Simulation summary

crystal	space group	system	method	remark	result	expt.
tetragonal CdK$_{2}$SiTe$_{4}$	I$\bar{4}$2m, tetragonal	-	DFT (PBEsol)	doubtful	total (electronic + ionic) dielectric constant 11	-
tetragonal AuCaZn$_{3}$	I4mm, tetragonal	(100) facet, 4.1 Å thick film	DFT (r2SCAN)	-	WF 3.5 eV	-
D019 Fe3Ga	P63/mmc	Co substituting for Fe, 1 in 18	optPBE-vdW	-	D(E) averaged from about 0.4 eV below to about 0.4 eV above E$_{F}$ 0.792 states/eV per atom; spin polarization around the Fermi energy -23.39 %; cell spin magnetic moment 38.73 μ_B; largest single-site spin moment (m$_{max}$) 2.282 μ_B	-
trigonal BiGeTe$_{3}$	P$\bar{3}$1m, trigonal	isolated sheet, 1 ML	r²SCAN+D3(BJ)-ATM	-	conduction band minimum below the vacuum level 4.1 eV	-
monoclinic Cu$_{2}$GeO$_{4}$	C2/c, monoclinic	-	B3PW91	-	calculated largest spacing between adjacent energy levels near the Fermi level 3.079 eV; calculated gap between the highest occupied and lowest unoccupied levels 3.079 eV; largest single-site spin moment (m$_{max}$) 0.713 μ_B	Cu2GeO4 (I41/amd): ordered moment 0.89 μB (for Cu, 2 K, neutron powder diffraction)
tetragonal Pt$_{7}$Sb$_{2}$Sn	I4/mmm, tetragonal	-	rev-vdW-DF2	doubtful: it includes the strain energy of another functional's geometry	heat of formation -0.1 eV/atom	-
rhombohedral KICl$_{2}$ (potassium dichloroiodate)	R$\bar{3}$m, rhombohedral	tellurium-on-iodine substitution, 1 in every 7 substituted	DFT (r2SCAN)	-	a 4.951 Å; c-axis length 23.49 Å; doped-site bond distance d$_{avg}$, averaged over the 2 nearest neighbours 2.600 Å; change in cell volume per atom -0.623 %	-
monoclinic AuLiS$_{2}$	C2/m, monoclinic	(100) facet, 16.8 Å thick film	PET-OMat-S (machine-learned potential)	-	specific surface energy 0.1 J/m2	-
monoclinic Al$_{2}$InN$_{2}$P	Cm, monoclinic	arsenic-on-nitrogen substitution (site 3 of 4), 1 in every 12 substituted	hybrid DFT (HSE06)	-	calculated largest spacing between adjacent energy levels near the Fermi level 1.114 eV; calculated gap between the highest occupied and lowest unoccupied levels 1.114 eV	-
monoclinic GaIn$_{3}$Sb$_{4}$Se$_{4}$Te$_{8}$	Pm, monoclinic	-	r²SCAN+D3(BJ)	-	volume per atom 30 Å³/atom	-
rhombohedral Al$_{3}$PtRu$_{4}$Ti$_{2}$	R3m, rhombohedral	(11$\bar{2}$0) facet, 4.3 Å thick film	vdW-DF2	-	D(E) averaged from about 0.2 eV below to about 0.2 eV above E$_{F}$ 0.800 states/eV per atom	-
Al1 Bi2 Fe1 O6	R-3	neutral Al antisite on the Fe site, 40-atom cell, μi = μi(pure element)	DFT (PBEsol)	not the ground state	ΔE$_{f}$ -4.9 eV	-
gamma′-tetracobalt nitride	-	carbon-on-nitrogen substitution, 1 in every 8 substituted	DFT (r2SCAN)	-	substitution energy 0.8 eV	-
monoclinic C$_{3}$Ge$_{2}$Si$_{3}$	C2, monoclinic	-	PET-OMAD-S+D3(BJ) (machine-learned potential)	-	bulk modulus K 158 GPa	-
CaRuNiSi2	I-4m2	Na substituting for Ca, 1 in 5	DFT (r2SCAN)	-	D(E) averaged from about 0.4 eV below to about 0.4 eV above E$_{F}$ 0.394 states/eV per atom	-
hexagonal AsBeLi	P6$_{3}$mc, hexagonal	(11$\bar{2}$0) facet, 7.7 Å thick film	rev-vdW-DF2	-	conduction band minimum below the vacuum level 3.3 eV	-
monoclinic CaF$_{5}$Ti	C2/c, monoclinic	-	HISS	-	calculated gap between the highest occupied and lowest unoccupied levels 4.835 eV; largest single-site spin moment (m$_{max}$) 0.770 μ_B	-
Hf2Ti2SnS10	C2/m	-	rev-vdW-DF2	doubtful: it includes the strain energy of another functional's geometry	heat of formation -1.4 eV/atom	-
monoclinic AgInO$_{8}$Se$_{2}$	C2/m, monoclinic	neutral oxygen vacancy defect (site 1 of 3), 36 atoms per supercell, pure elements as reference	BEEF-vdW	doubtful: it includes the strain energy of another functional's geometry	ΔE$_{f}$ 0.6 eV	-
cubic AlN (aluminum nitride)	F$\bar{4}$3m, cubic	palladium-on-aluminum substitution, 1 in every 27 substituted	DFT (r2SCAN)	-	a 4.387 Å; doped-site bond distance d$_{avg}$, averaged over the 4 nearest neighbours 2.085 Å; change in cell volume per atom 1.205 %	-
VMnCo4Ga2	R-3m	neutral Co-on-V antisite, 32-atom cell	DFT (r2SCAN)	doubtful	mean outward displacement of first-shell atoms from the defect site -0.009 Å; maximum change in position of a host atom 0.011 Å	-
β-indium monoselenide	-	molybdenum-on-selenium substitution, 1 in every 16 substituted	hybrid DFT (HSE06)	doubtful: it includes the strain energy of another functional's geometry	substitution energy 5.7 eV	-
TiRhCu4	F-43m	-	DFT (r2SCAN)	-	D(E) averaged from about 0.4 eV below to about 0.4 eV above E$_{F}$ 0.621 states/eV per atom	-
rhombohedral CdTe$_{2}$Zn	R3m, rhombohedral	copper-on-zinc substitution, in-plane biaxial strain of -3%, (0001) orientation (pseudocubic {111}), 1-in-7 substitution	DFT (PBEsol)	-	a 4.289 Å; c-axis length 22.37 Å; doped-site bond distance d$_{avg}$, averaged over the 4 nearest neighbours 2.540 Å; change in cell volume per atom -0.145 %	-